tetragonal In3Ga2Te3Se2 (100) (I4/mmm, no. 139) (t_film = 6.2 Å) was studied in GGA-PBEsol, where its calculated energy band gap equals 0.00 eV. Within r²SCAN, monoclinic In2Al5GaP6Sb2 (Pm, no. 6) is found to have a mass density of 3.769 g/cm3, a mean nearest-neighbour distance of 2.427 angstrom, an a-axis lattice constant of 7.032 angstrom, a b-axis length of 4.062 angstrom, a cell parameter along the c axis of 13.53 angstrom and a β (conventional cell) of 100.0 degrees. A film, in (110) orientation, of NbRh2Al (thickness ≈ 8 Å, Cd substituted for the outermost Al) was studied in GGA-PBEsol, where its work function equals 4.58 eV. Within PET-MAD-S 1.6+D3(BJ) (machine-learned potential), the (101) surface of BaBiS2F (P4/nmm) (11.8 Å film) is found to have a specific surface energy of 0.67 J/m^2. tetragonal Sr2PdIn2Sn4 (101) (I4/mmm, no. 139) (t_film = 22.7 Å) was studied in SG4 (remark: doubtful: it includes the strain energy of another functional's geometry), where its specific surface energy equals 0.64 J/m^2. Within r²SCAN, tetragonal LaRhNiGa2 (P4/nmm, no. 129) is found to have an E_f of -0.75 eV/atom. Within SOGGA11, Ga5AlN6 (Pmm2) is found to have a calculated largest spacing between adjacent energy levels near the Fermi level of 2.197 eV and a calculated HOMO-LUMO energy gap ΔE_HL of 2.197 eV. Within DFT-LDA, a Si-for-Pt substitution (SiPt) in hexagonal PtSn (1/16 substitution) is found to have a density of states within about 0.4 eV of the Fermi energy of 0.406 states/eV per atom. Within GGA-PBEsol, tetragonal MgTl2SiSe4 (I-42m, no. 121) is found to have a volume per atom of 25.6 Å^3/atom. The (110) surface of Sc5Pt4Ga (P4/mmm) (9.3 Å film) was studied in SG4, where its work function equals 3.67 eV. tetragonal Mn2CoAl (P4mm, no. 99) was studied in r²SCAN (remark: doubtful: a reported test of magnetic order or of stability may not show what is said of it), where its total magnetic moment per atom equals 1.94 Bohr magnetons per atom. When Mn2CoAl (F-43m) is measured, the saturation moment per atom is 0.5 μB (polycrystal, 5 K, SQUID magnetometry). Within BEEF-vdW, rhombohedral SrNiGe2 (11-20) (R-3m, no. 166) (t_film = 6.0 Å) (remark: doubtful) is found to have a density of states within about 0.2 eV of the Fermi energy of 0.573 states/eV per atom. triclinic Li4Ga4S4Te3Se (P1, no. 1) was studied in PET-OMat-S (machine-learned potential), where its v_t (polycrystal) equals 2.173 km s⁻¹ and its Debye temperature from elastic wave velocities equals 248.4 K. Within SG4, rhombohedral AlB3As4 (11-20) (R3m, no. 160) (t_film = 8.7 Å) (remark: doubtful: it includes the strain energy of another functional's geometry) is found to have a specific surface energy of 0.95 J/m^2. A neutral Rb vacancy (16-fold site) in Rb2NiAs2 (Cmcm) (30-atom cell, from the pure elements) was studied in HSE, where its ΔE_f equals 1.10 eV. tetragonal SrCoNiP2 (I-4m2, no. 119) was studied in DFT-LDA (remark: doubtful: it includes the strain energy of another functional's geometry), where its E_f equals -0.91 eV/atom. Within r2SCAN+SOC, La2Zr3Zn2 (R3m) is found to have a density of states within about 0.2 eV of the Fermi energy of 0.727 states/eV per atom. A Sb-for-Ga substitution (SbGa) in zinc blende GaN (1/16 substitution) was studied in DD-RSH-CAM, where its calculated largest spacing between adjacent energy levels near the Fermi level equals 1.890 eV and its calculated HOMO-LUMO energy gap ΔE_HL equals 1.699 eV. Measurements on undoped GaN (zincblende, F-43m) find a band gap of 3.3 eV (0 K, direct). monoclinic Cu8Al3 (100) (C2/m, no. 12) (t_film = 11.9 Å) was studied in r2SCAN+D3(BJ), where its work function equals 4.42 eV. rhombohedral LaY4Al2 (11-20) (R-3m, no. 166) (t_film = 8.0 Å) was studied in HSE12s, where its density of states within about 0.2 eV of the Fermi energy equals 1.097 states/eV per atom. Within r²SCAN, rhombohedral Bi2Sb2Te3 (R-3m, no. 166) is found to have an a-axis lattice constant of 4.392 angstrom, a cell parameter along the c axis of 43.26 angstrom, a mass density of 7.198 g/cm3, a mean nearest-neighbour distance of 3.057 angstrom and a minimum interatomic distance of 3.031 angstrom. trigonal HfZrSbAs (11-20) (P-3m1, no. 164) (t_film = 7.7 Å) was studied in GGA-PBEsol, where its work function equals 4.12 eV. hexagonal Ti4NiGaN2 (P-6m2, no. 187) was studied in DFT-LDA (remark: doubtful: it includes the strain energy of another functional's geometry), where its E_f equals -1.37 eV/atom. Within PET-MAD-S 1.6 (machine-learned potential), a neutral Mo vacancy defect (VMo) (site 3 of 3) in monoclinic Nb6Mo5Al (C2/m, no. 12) (24 atoms per supercell, pure elements as reference) is found to have a ΔE_f of 2.47 eV.